Computed values

DD-RSH-CAM predicts that rhombohedral TaLaMg2O6 (No. 148) (at 10 GPa) has an onset of strong absorption (10 per μm) of 7.356 eV, a reflectance at 589 nm of 9.309 %, a refractive index at 589 nm of 1.878, an extinction coefficient at 589 nm of 0.000, a refractive index at 193 nm of 2.252 and an extinction coefficient at 193 nm of 0.000.

In the lab, N2 (solid) at ambient pressure shows a refractive index of 1.22 (4 K). HSE06+D3 gives orthorhombic N (No. 71) (at 3 GPa) an onset of strong absorption (10 per μm) of 9.584 eV, a reflectance at 589 nm of 3.470 %, a refractive index at 589 nm of 1.458, an extinction coefficient at 589 nm of 0.000, a refractive index at 193 nm of 1.562 and an extinction coefficient at 193 nm of 0.000.

As measured, unstrained ZnCu2GeS4 (I-4) has a refractive index of 2.65 (at 886 nm, variable-angle spectroscopic ellipsometry). GGA-PBEsol gives kesterite ZnCu2GeS4 (-2% uniaxial strain along [110]) an onset of strong absorption (10 per μm) of 1.488 eV, a reflectance at 589 nm of 27.32 %, a refractive index at 589 nm of 2.843, an extinction coefficient at 589 nm of 0.936, a refractive index at 193 nm of 2.493 and an extinction coefficient at 193 nm of 2.143.

MVS predicts that SnPb5O8 (P-1) has an onset of strong absorption (10 per μm) of 3.314 eV, a reflectance at 589 nm of 17.00 %, a refractive index at 589 nm of 2.403, an extinction coefficient at 589 nm of 0.000, a refractive index at 193 nm of 1.702 and an extinction coefficient at 193 nm of 1.308.

DFT-LDA gives skippenite (Bi2Se2Te) (R-3m) (+2.4% uniaxial strain along [0001]) an onset of strong absorption (10 per μm) of 1.236 eV, a reflectance at 589 nm of 60.82 %, a refractive index at 589 nm of 5.436, an extinction coefficient at 589 nm of 3.752, a refractive index at 193 nm of 1.012 and an extinction coefficient at 193 nm of 1.194.

r2SCAN meta-GGA gives CdGeO3 (R-3c) an onset of strong absorption (10 per μm) of 3.794 eV, a reflectance at 589 nm of 13.65 %, a refractive index at 589 nm of 2.172, an extinction coefficient at 589 nm of 0.002, a refractive index at 193 nm of 2.245 and an extinction coefficient at 193 nm of 0.744.

TASK gives rhombohedral InAlLa2O6 (No. 148) an onset of strong absorption (10 per μm) of 5.952 eV, a reflectance at 589 nm of 10.66 %, a refractive index at 589 nm of 1.970, an extinction coefficient at 589 nm of 0.000, a refractive index at 193 nm of 2.554 and an extinction coefficient at 193 nm of 0.566.

HSE06 hybrid DFT gives rhombohedral ZnSnSi2O6 (No. 146) (on the lattice of SnZnGe2O6) an onset of strong absorption (10 per μm) of 4.386 eV, a reflectance at 589 nm of 9.545 %, a refractive index at 589 nm of 1.894, an extinction coefficient at 589 nm of 0.000, a refractive index at 193 nm of 2.011 and an extinction coefficient at 193 nm of 0.876.

LAK predicts that tetragonal SrKSb (No. 129) has an onset of strong absorption (10 per μm) of 2.259 eV, a reflectance at 589 nm of 27.34 %, a refractive index at 589 nm of 3.160, an extinction coefficient at 589 nm of 0.301, a refractive index at 193 nm of 0.861 and an extinction coefficient at 193 nm of 0.836.

GGA-PBEsol predicts that tetragonal CuCsC2 (No. 123) (on the lattice of RbCuC2) has an onset of strong absorption (10 per μm) of 2.255 eV, a reflectance at 589 nm of 17.21 %, a refractive index at 589 nm of 2.332, an extinction coefficient at 589 nm of 0.406, a refractive index at 193 nm of 1.784 and an extinction coefficient at 193 nm of 0.323.

SCAN gives chalcopyrite CdSiAs2 an onset of strong absorption (10 per μm) of 2.095 eV, a reflectance at 589 nm of 41.22 %, a refractive index at 589 nm of 4.530, an extinction coefficient at 589 nm of 0.492, a refractive index at 193 nm of 1.409 and an extinction coefficient at 193 nm of 2.424.

N12-SX gives tetragonal SnMgS2 (No. 129) (remark: doubtful) an onset of strong absorption (10 per μm) of 2.171 eV and an extinction coefficient at 589 nm of 0.284.

HSE06 hybrid DFT predicts that In5As3S3 (Pmm2) has an onset of strong absorption (10 per μm) of 2.463 eV, a reflectance at 589 nm of 26.84 %, a refractive index at 589 nm of 3.117, an extinction coefficient at 589 nm of 0.304, a refractive index at 193 nm of 1.746 and an extinction coefficient at 193 nm of 2.027.

MN12-SX predicts that CsLiO8BrCl (R3m) has an onset of strong absorption (10 per μm) of 7.000 eV, a reflectance at 589 nm of 5.553 %, a refractive index at 589 nm of 1.617, an extinction coefficient at 589 nm of 0.000, a refractive index at 193 nm of 1.832 and an extinction coefficient at 193 nm of 0.011.

rev-vdW-DF2 gives rhombohedral Lu2S3 (No. 166) an onset of strong absorption (10 per μm) of 2.828 eV, a reflectance at 589 nm of 24.25 %, a refractive index at 589 nm of 2.941, an extinction coefficient at 589 nm of 0.000, a refractive index at 193 nm of 2.136 and an extinction coefficient at 193 nm of 1.784.

r2SCAN meta-GGA predicts that trigonal Zn8S5Se2Te (No. 156) (-1.5% biaxial strain in the (0001) plane) has an onset of strong absorption (10 per μm) of 3.576 eV, a reflectance at 589 nm of 20.64 %, a refractive index at 589 nm of 2.665, an extinction coefficient at 589 nm of 0.021, a refractive index at 193 nm of 2.574 and an extinction coefficient at 193 nm of 2.297.